We ran vdW-DF-cx on a nanosheet of cadmium(II) bromide (CdBr$_{2}$) and found that its electron affinity is 3.45 eV.

When a film with its surfaces parallel to the (11$\bar{2}$0) planes of ordered Sc$_{0.5}$In$_{0.5}$N (~7 Å thick, outermost Sc replaced by Y) is calculated with HSEsol, the electron affinity is 2.69 eV.

We ran PBEsol+D3(BJ) on a film with its surfaces parallel to the (110) planes of cadmium telluride (CdTe) (≈12-Å-thick layer) and found that its electron affinity is 4.08 eV.

We ran vdW-DF2 on a sheet of WMoS3Te (Pmn21) (2 layers) (remark: doubtful) and found that its electron affinity is 5.55 eV.

We ran PBE+D3(BJ) on the (111) face of alpha-lithia (13.2-Å-thick slab) and found that its electron affinity is 0.96 eV.

When the (100) face of CuLiO$_{2}$ (C2/m, no. 12) (5.0-Å-thick slab) is calculated with HSEsol (remark: doubtful: the step to a band edge, which was taken from another method's bands, may not hold here), the electron affinity is 5.26 eV.

When the (11-20) surface of GaAl4P3As2 (R3m) (3.9 Å film) is calculated with WC, the electron affinity is 3.67 eV.

We ran WC on the (010) surface of Al3InN4 (Cm) (8.0 Å film) and found that its electron affinity is 3.84 eV.

Experimentally, GeSe (Pnma) has an electron affinity of 4.27 eV (ionisation energy less the band gap). When a sheet of α-GeSe (Pnma) (2 layers) is calculated with HSE06@PBE, the electron affinity is 3.37 eV.

Experimentally, ZnTe (F-43m) has an electron affinity of 3.5 eV (300 K). When the (110) face of zinc telluride (ZnTe) (4.3-Å-thick slab) is calculated with DFT-PBE, the electron affinity is 2.78 eV.

We ran PBE+D3(BJ) on a nanosheet of GaIn$_{2}$AlSe$_{4}$ (remark: doubtful) and found that its electron affinity is 4.38 eV.

When a nanosheet of γ-zinc dichloride (2L) is calculated with vdW-DF-cx, the electron affinity is 3.54 eV.

When a nanosheet of beta-gallium(II) sulfide (1-layer) is calculated with HSE06@PBE, the electron affinity is 3.51 eV.

When the (100) face of bismuth oxyselenide (Bi$_{2}$O$_{2}$Se) (I4/mmm, no. 139) (7.9-Å-thick slab) is calculated with DFT-HSE06, the electron affinity is 3.23 eV.

When the (11$\bar{2}$0) face of ZnCdSSe (P3m1, no. 156) (8.2-Å-thick slab) is calculated with PBE0@PBE, the electron affinity is 3.55 eV.

When Al2O3 (phase not stated) is measured, the electron affinity is 1 eV. We ran DFT-PBEsol on the (100) face of θ-aluminum oxide (C2/m, no. 12) (5.7-Å-thick slab) and found that its electron affinity is 2.82 eV.